Computed values

Calculations on TaNbC in P3m1 with DFT-PBE yield a length of lattice vector a of 3.129 angstrom and a c lattice constant of 4.974 angstrom.
With vdW-DF-cx, we obtain for the (110) surface of FeCo2Ni in P4/mmm (5.2 Å film) a net magnetization of 1.72 Bohr magnetons per atom.
With DFT-PBE, we obtain for Nowotny–Juza LiCdP a length of lattice vector a of 6.132 angstrom, a theoretical density of 4.330 g cm⁻³, a mean NN distance of 2.655 angstrom and an average bond length from Cd to its 4 closest atoms of 2.655 angstrom. As measured, LiCdP (F-43m) has a = 6.1 Å (MgAgAs type).
Calculations on Ti2SiGe in P2_1/m with DFT (LDA) yield a DOS within ~0.4 eV of E_F of 0.453 states/eV per atom.
Calculations on GaSc2AlO6 in R3 with RPBE (remark: doubtful) yield a m_h* (harmonic average over directions) of 1.091 m0.
Calculations on EuZn2P2(11-20) surface in P-3m1 (thickness t = 4.0 Å) with DFT-PBEsol yield an IP of 3.36 eV.
Calculations on Al_i^{0} in Al4SiO8 in C2/m (26-atom simulation cell, with respect to the elemental phases) with DFT-PBE (remark: doubtful: it includes the strain energy of another functional's geometry) yield a ΔE_f of 3.65 eV.
With PBE+D3, we obtain for phenacite-type germanium nitride(0001) surface (thickness t = 4.7 Å) a calculated smallest direct gap of 0.310 eV.
With DFT-PBE, we obtain for Ta2NbSi6 in C222 an E_form of -0.50 eV atom⁻¹.
With DFT-r2SCAN, we obtain for Sb substituting for Sn (site 2 of 2) in Sn4Bi2Se7 in C2/m (12.5% Sb) a DOS within ~0.4 eV of E_F of 0.157 states/eV per atom.
Calculations on C49 hafnium digermanide(001) surface (thickness t = 9.3 Å) with DFT-PBE yield an electron work function of 4.06 eV.
With DFT-r2SCAN, we obtain for V_N^{0} (site 2 of 4) in In3GaN4 in P3m1 (calculated in a cell of 32 atoms) a calculated max. energy gap near E_F of 0.933 eV and a calculated energy gap between occupied and unoccupied states of 0.000 eV.
Calculations on AlGa2PAs2 in P1 with DFT-r2SCAN (remark: doubtful: it includes the strain energy of another functional's geometry) yield a mixing energy relative to Ga3PAs2 and Al3PAs2 in the P3m1 structure of 2.551 meV atom⁻¹.
With DFT-PBEsol, we obtain for rock salt silver chloride(110) surface in Fm-3m (thickness t = 9.6 Å) a mean NN distance of 2.658 angstrom, a z_max − z_min of the slab's atomic positions of 7.748 angstrom and a closest atom–atom distance of 2.613 angstrom.
With DFT-PBE, we obtain for Pt2GeSi(010) surface in P2_1/m (thickness t = 5.5 Å) a surface energy σ of 1.23 J/m^2.
With DFT (LDA), we obtain for Rh2NiPtPb8 in P422 an average volume per atom of 21.3 A^3/atom.
With DFT-r2SCAN, we obtain for Mn_Mo (site 1 of 2) in molybdenum mononitride in P6_3/mmc (1-in-16 replacement) (remark: doubtful: it includes the strain energy of another functional's geometry) a substitution energy E_sub of 0.18 eV.
With rev-vdW-DF2, we obtain for Al_Si (site 1 of 2) in SnSi2Ge3 in Pmn2_1 (1-in-8 replacement) a substitution energy E_sub of -0.07 eV.
With RPBE, we obtain for TaNb2CN2 in P3m1 (remark: doubtful: it includes the strain energy of another functional's geometry) an E_form of -0.90 eV atom⁻¹.
Calculations on Ni2GaAs(100) surface in Pmn2_1 (thickness t = 6.9 Å) with DFT-PBE yield a mean NN distance of 2.341 angstrom, a z_max − z_min of the slab's atomic positions of 5.595 angstrom and a closest atom–atom distance of 2.307 angstrom.
With DFT-PBE, we obtain for the (10-10) surface of Tl2As2TiS6 in P-3 (11.4 Å film) an IP of 4.93 eV.
Calculations on W3GeSi5(100) surface in Fmm2 (thickness t = 9.1 Å) with DFT-PBEsol yield a mean NN distance of 2.523 angstrom, a z_max − z_min of the slab's atomic positions of 7.319 angstrom and a closest atom–atom distance of 2.489 angstrom.
Calculations on the (100) surface of In2GaP3 in I-4m2 (8.2 Å film) with HSE06@PBE yield an IP of 5.61 eV.
With DFT-r2SCAN, we obtain for WTiC2 in P-6m2 an E_form of -0.49 eV atom⁻¹.
Calculations on CdMg3Se2Te2 in Cmm2 with PET-OMAD-S+D3(BJ) (machine-learned potential) yield a G_Hill of 10.95 GPa, a Hill Young's modulus E_H of 30.33 GPa, a maximum zone-centre vibrational frequency of the computational cell of 294.2 cm⁻¹, a Poisson's ratio (Voigt–Reuss–Hill average) of 0.385, an isotropic aggregate V_P of 3.685 km s⁻¹ and a S-wave velocity of the polycrystalline material of 1.595 km s⁻¹.
With revPBE, we obtain for V_Pd^{0} (14-fold site) in Pd3AuSn2 in P-3m1 (calculated in a cell of 36 atoms) a DOS within ~0.4 eV of E_F of 0.362 states/eV per atom.
Calculations on CoCuAl3(11-20) surface in P3m1 (thickness t = 8.1 Å) with DFT-PBEsol yield a calculated electronic band gap of 0.00 eV.
Calculations on the (11-20) surface of Ge3Si in P3m1 (7.9 Å film, hydrogen-capped) with PW91 yield a calculated smallest direct gap of 1.743 eV.
Calculations on rutile-type zinc fluoride with DFT-PBE yield an average volume per atom of 12.2 A^3/atom. As measured, ZnF2 (P42/mnm) has a volume of 11.56 Å³/atom (diffraction).
With PBE+D3(BJ), we obtain for Mg6P3BrCl2 in R32 a CBM effective mass of 0.28 m0.
Calculations on Sn_Bi in BaMg2Bi2 in P-3m1 (25% Sn-doped) with DFT-PBE yield a calculated energy gap between occupied and unoccupied states of 0.000 eV.
With DFT-PBEsol, we obtain for KSbO2(001) surface in C2/c (thickness t = 6.9 Å) a surface energy σ of 0.34 J/m^2.